Task: estimate the r²SCAN result for the (111) surface of Li5Ag5Sc6In4O20 in C2/m (remark: may be polar).
Answer: surface energy 1.1 J/m²

Task: estimate the r2SCAN+rVV10 result for the (321) surface of KTl3Cl4 in Im-3m.
Answer: surface energy 0.3 J/m²

Task: estimate the r²SCAN result for TlAlO2(11-23) surface in #166.
Answer: surface energy 0.2 J/m²

Q: What does r2SCAN+rVV10 give for TlGaSe2 in I4/mcm?
A: The net magnetic moment is 0.0 μB per atom.

Task: estimate the evGW0 result for Ca2BeZn3P4 in P-3m1.
Answer: calculated band gap 1.8 eV

Q: What does r²SCAN give for K2Dy4Cu4S9 in C2/m?
A: The bulk modulus is 61 GPa.

Q: What does r2SCAN, with a core hole give for KC3ON4H in #15 (element: N)?
A: The mean N 1s binding energy with a core hole is 397.18 eV and the range of the N 1s binding energies over the sites is 2.09 eV.

Task: estimate the r²SCAN result for PtGeO4 in #65.
Answer: volume 10 Å³ per atom

Task: estimate the r²SCAN result for Ba2Ru2Cu4P5 in #139.
Answer: bulk modulus 88 GPa

Q: What does r2SCAN+rVV10 give for Rb2NaRuBr6 in #14?
A: The largest atomic moment is 0.78 μB, the magnetisation is 0.02 T and the lead of parallel spins over the best other order is -3 meV per magnetic atom.

Task: estimate the HSE06 result for SrGeO3 in #2.
Answer: calculated band gap 5.2 eV
In the lab, SrGeO3 (cubic perovskite, Pm-3m) shows a band gap of 2.7 eV.

Task: estimate the r2SCAN+rVV10 result for Na2TeO3(100) surface in #14.
Answer: surface energy 0.3 J/m²

Q: What does r²SCAN give for Ti21Ge11 in Amm2?
A: The calculated band gap is 0.0 eV.

Task: estimate the r²SCAN result for Ni2ZnGe3(01-12) surface in #160 (non-spin-polarized).
Answer: surface energy 1.0 J/m²

Task: estimate the r²SCAN result for scheelite-type LaAsO4.
Answer: formation energy -2.6 eV per atom
When LaAsO4 (P21/c) is measured, the formation enthalpy is -1556.9 kJ/mol, or -2.6894 eV/atom (298 K).

Q: What does the study of doping limits (r2SCAN, against HSE06's band edges) give for CuAlO2 in Pna21?
A: The n-type doping limit below the conduction-band bottom is 1.15 eV and the p-type doping limit above the valence-band top is -0.16 eV.

Task: estimate the r²SCAN result for TiNi8Rh3Pt5Zn2Al13 in #1.
Answer: density 9.09 g/cm³, energy above competing phases 57 meV/atom, cohesive energy 5.05 eV/atom and states at Fermi level 0.49 per eV per atom

Task: estimate the r²SCAN result for MnTi7O16 in #11.
Answer: largest atomic moment 2.47 μB, magnetisation 0.00 T and lead of parallel spins over the best other order -1 meV per magnetic atom

Q: What does r2SCAN+rVV10 give for InGa2Te3 in #12?
A: The volume is 32 Å³ per atom.

Task: estimate the r²SCAN result for CdSb2O6(30-32) surface in #150.
Answer: ionization potential 6.9 eV

Q: What does the study of adsorption in HSE06 (starting from r2SCAN's structures) give for Ti2CO(100) surface in #141?
A: The adsorption energy of H by HSE06 is -0.13 eV.

Q: What does r²SCAN give for UAl2Si in #123?
A: The volume is 18 Å³ per atom.

Task: estimate the r²SCAN result for CsPaO3 in #221.
Answer: formation energy -3.3 eV per atom

Task: estimate the r2SCAN+rVV10 result for Ba2SiS4 in #62.
Answer: density 3.94 g/cm³, energy above competing phases -36 meV/atom and cohesive energy 5.00 eV/atom
When it is measured, the density is 3.93 g/cm³ (orthorhombic, X-ray density).